NaAgCdSeS [P3m1], +3% uniaxial strain along [1-100] by M06 => calculated minimum vertical band gap 1.423 eV
MgLu2B6 [P6/mmm], P6/mmm chemical order, 67% hetero-pairs by mTASK => electronic DOS in a window of about ±0.4 eV centered on the Fermi energy 0.194 states/eV per atom
PuB12 [Fm-3m], +2% uniaxial strain along [001] by HSE06 => calculated band-gap energy 0.00 eV
Zr4PtIn2Ga [I4/mmm] by PBEsol => enthalpy of formation -0.57 eV atom⁻¹
AuZn2Pb [P4/mmm], lattice fixed to that of AuZn2Ga by r²SCAN => 589 nm reflectivity 76.64 %, real part of the complex refractive index at 589 nm 2.888, absorption index k at 589 nm 5.860, real part of the complex refractive index at 193 nm 0.884, absorption index k at 193 nm 1.790
Ca2PdCuP2 [P-6m2], (0001) plane strained biaxially by +1% by r²SCAN => calculated band-gap energy 0.00 eV
LiLaNiSi [F-43m] by B3LYP => volume 17.8 Å³ per atom
Pd3In7 [Im-3m] by AM05 (remark: doubtful) => electronic DOS in a window of about ±0.4 eV centered on the Fermi energy 0.290 states/eV per atom
HfCr2TiN2 [Pm] by PBEsol => electronic DOS in a window of about ±0.2 eV centered on the Fermi energy 0.689 states/eV per atom, spin polarization near EF -10.98 %, maximum spin magnetic moment on a single atom 0.641 Bohr magnetons
TaSe2 [Fmm2], (010) plane strained biaxially by -1% by HSE06+D3(BJ) => electronic DOS in a window of about ±0.2 eV centered on the Fermi energy 0.621 states/eV per atom, Fermi velocity averaged over the Fermi surface 3.472 10⁵ m/s, ΔE vs. the undeformed cell 3.261 meV/atom, mean in-plane stress (negative in compression) -2.497 GPa
CoNi3 [P-6m2] by HSE06 (remark: doubtful: the average over energy may be far from the value at the Fermi level itself, and can even change the other way) => electronic DOS in a window of about ±0.2 eV centered on the Fermi energy 0.464 states/eV per atom
C2H8FN4O4P [Cc], uniaxial [001] strain of -1.5% by rVV10 (remark: doubtful: the cell isn't fully relaxed) => calculated minimum vertical band gap 4.888 eV
Pb3ZrHf2O9 [Cm], lattice fixed to that of Pb3ZrTi2O9 by PBEsol => conduction-band effective mass 0.30 mₑ
C6FI2N3O6 [C2], 0.5 GPa by HSE06+D3 => calculated band-gap energy 3.00 eV
C5H8Te3 [C2/c] by r2SCAN+D3(BJ) => conduction-band effective mass 0.93 mₑ
Nb2Ir2GaBi [I-42d] by HSE06 => volume 19.3 Å³ per atom
Sc4Co [I4/m] by r²SCAN => cell parameter a 8.052 Å, unit cell dimension c 3.234 Å, density 3.782 g/cm^3, average nearest-neighbor distance 2.696 Å
Ba2ZnMg [Imm2] by r²SCAN => electronic DOS in a window of about ±0.2 eV centered on the Fermi energy 0.951 states/eV per atom, Fermi velocity averaged over the Fermi surface 3.624 10⁵ m/s
W2RuPt [P4/mmm] by HSE03 => calculated band-gap energy 0.00 eV
hexagonal WC, uniaxial [11-20] strain of +3% by PBEsol => volume 10.5 Å³ per atom [lab value: unstrained WC (P-6m2): volume 10.38 Å³/atom (diffraction)]
Ag2CdZn3Ga2S8 [P1], 6 GPa by LDA => hole effective mass (harmonic mean over directions) 0.467 mₑ
Fe2Pt3Pd7 [C2/m] by r²SCAN => K0 206 GPa
Sr2CuO2I [R-3m] by MGGAC => calculated minimum vertical band gap 2.855 eV
CdPtF6 [P-31c] by HISS => calculated minimum vertical band gap 5.603 eV
Ta5Cr4 [I4/mmm], lattice fixed to that of Ta5W4 by OFR2 => calculated band-gap energy 0.00 eV
Mn3Ge [P63/mmc], at 8 GPa by PBEsol+DMFT => long-time d-shell moment in the paramagnet (maximum over sites) 1.352 Bohr magnetons, largest instantaneous d-shell magnetic moment 2.321 Bohr magnetons, effective mass enhancement 3.126
Zn3HgSe4 [Cm] by SCAN0 => calculated band-gap energy 2.33 eV
Cd2Mg4S5Se [P3m1], under +3% shear between [11-20] and [0001] by r²SCAN => hole effective mass (harmonic mean over directions) 0.507 mₑ, ΔE vs. the undeformed cell 1.117 meV/atom, shear stress τ 0.496 GPa
Fe9Al3O2 [P-3m1] by r²SCAN => electronic DOS in a window of about ±0.4 eV centered on the Fermi energy 0.651 states/eV per atom, spin polarization near EF -46.25 %, maximum spin magnetic moment on a single atom 2.578 Bohr magnetons
InAl3P4 [Amm2] by HSE06 => calculated minimum vertical band gap 2.186 eV, hole effective mass (harmonic mean over directions) 0.328 mₑ
Mg3LaY2Ag3 [Amm2] by PBEsol => enthalpy of formation -0.28 eV atom⁻¹
Mg4ZnSeTe4 [Cm], (001) plane strained biaxially by +2.25% by PBEsol => volume 31.3 Å³ per atom